S1 Se1 Ti1 [P3m1, #156] by PBE+D3(BJ) => electronic DOS g(EF) 0.246 states/eV per atom, average vF 3.525 10⁵ m/s, VRH shear modulus G 30.61 GPa, isotropic Young's modulus in the Voigt–Reuss–Hill (VRH) scheme 73.80 GPa, C11 125.1 GPa, C12 26.53 GPa
O6 Pb2 Ti1 Zr1 [P4/mmm, #123] by LDA (VWN) => computed band gap Eg 2.2 eV
Ca2 Cl7 Na3 [I4/mmm, #139] by DFT (LDA) (remark: doubtful: it includes the strain energy of another functional's geometry) => ΔEf -2.2 eV/atom
Ni2 O4 Zn1 [Imma, #74] by DFT-PBEsol => atomic volume 10 Å^3/atom
Al1 N5 Nb4 [C2/m, #12], biaxial ε∥ = -2%, (100) plane by DFT-r2SCAN => distance from Al to its farthest first-shell neighbor 2.064 angstrom, strain component in the direction normal to (100) 2.358 %
Al1 As5 Ga2 In2 [R3m, #160], R3m configuration, 43% heteroatomic pairs by DFT-PBEsol => computed band gap Eg 0.0 eV
Ca2 Fe2 O7 Si1 [P21, #4] by PBE+U => atomic volume 14 Å^3/atom
wurtzite CdTe [P63mc, #186] by DFT-PBE (remark: without LO-TO splitting) => ω_max(Γ) 135 cm⁻¹; vs observed: CdTe (F-43m): highest zone-centre phonon = 141 cm⁻¹ (Raman scattering)
Ca2InTaO6 [I4/m], on the lattice of Sr2InTaO6 by DFT-r2SCAN => conduction-band effective mass 0.59 m₀
Hg2 Pb1 S2 Se1 [I-4m2, #119] by PET-OMAD-S (machine-learned potential) => atomic volume 29 Å^3/atom
O6 Pb1 Sn1 Ti2 [P4/mmm, #123] by B3LYP => computed direct band gap 2.690 eV
Ba1 Bi1 K1 O6 Sn1 [F-43m, #216], P = 12 GPa by DFT-PBE => atomic volume 14 Å^3/atom
cristobalite-type BAsO4 by optB86b-vdW+U => computed band gap Eg 4.4 eV
Al1 Mg6 N1 Zn2 [P4/mmm, #123] by PET-OMat-S (machine-learned potential) (remark: without LO-TO splitting) => ω_max(Γ) 668 cm⁻¹
cotunnite-type CaH2, biaxial ε∥ = -2.4%, (010) plane by DFT-PBE => computed direct band gap 3.727 eV
Ag1 Ba2 Sb1 [Fm-3m, #225], +3.38% [110]/[001] shear strain by DFT-PBE (remark: doubtful: the k-points may have missed a band edge, or a crossing of bands) => computed direct band gap 0.601 eV
Al1 As1 Ir2 Pd2 [P4mm, #99] by LAK => atomic volume 16 Å^3/atom
SnGe6Si [P3m1] by DFT-PBE => ΔEf 0.1 eV/atom
Al1 Ga2 N5 Sc2 [I-4m2, #119] by DFT-HSE06 => computed direct band gap 3.466 eV
Ga1 N2 Sc1 [P-4m2, #115], under uniaxial strain of +1.5% in the [100] direction by DFT (LDA) => conduction-band effective mass 0.34 m₀
Ga5P2As3 [I-4m2], -0.8% biaxial strain in the (001) plane by MACE-MPA-0 (machine-learned potential) => atomic volume 22 Å^3/atom
Ga1 N1 [P63/mmc, #194] by DFT (LDA) => atomic volume 15 Å^3/atom; vs observed: Ga1 N1 (P63mc): volume = 11.52 Å³/atom (diffraction)
Pb1 Se2 Ta1 [P-6m2, #187], P = 3 GPa by DFT-PBEsol => basal-plane ρλ 13.43 10⁻¹⁶ Ω m², ρλ product along [001] 53.97 10⁻¹⁶ Ω m²
h-BN [P63/mmc, #194], biaxial ε∥ = -2.25%, (0001) plane by GW (G₀W₀@PBE) => computed band gap Eg 5.2 eV; vs observed: unstrained BN (hexagonal (α-BN), P63/mmc): band gap = 6.0 eV (approximate)
C1 Ti1 [P63/mmc, #194], with the lattice vectors of TiN by DFT-PBEsol => computed band gap Eg 0.0 eV
Ca2 Pb1 [Fm-3m, #225] by DFT (LDA) => computed direct band gap 0.650 eV; vs observed: Ca2 Pb1 (Pnma): band gap = 0.46 eV (temperature dependence of resistivity)
C1 Ge2 Si1 [P3m1, #156], biaxial ε∥ = +3%, (0001) plane by DFT (LDA) => strain-induced change in total energy 17.08 meV per atom, ⟨σ∥⟩ (tension positive) 5.949 GPa
Se1 Te1 Zn2 [P3m1, #156], biaxial ε∥ = -1%, (11-20) plane by Stillinger-Weber (force field) (remark: without LO-TO splitting) => ω_max(Γ) 318 cm⁻¹
2H-CuInO2 [P63/mmc, #194], under uniaxial strain of +1% in the [0001] direction by DFT-PBEsol => frequency of the lowest Γ-point optical mode (negative values denote imaginary frequencies) 38.32 cm⁻¹
Cu1 In1 O1 [C2/m, #12] by DFT (LDA) => density of electronic states g(E) within roughly 0.4 eV on either side of the Fermi level 0.202 states/eV per atom
As1 Ba1 Hg2 P1 [P4mm, #99] by PET-OMAD-S (machine-learned potential) (remark: without LO-TO splitting) => ω_max(Γ) 245 cm⁻¹
K2 O6 Ta1 V1 [Fm-3m, #225] by DFT-r2SCAN => ΔEf -2.6 eV/atom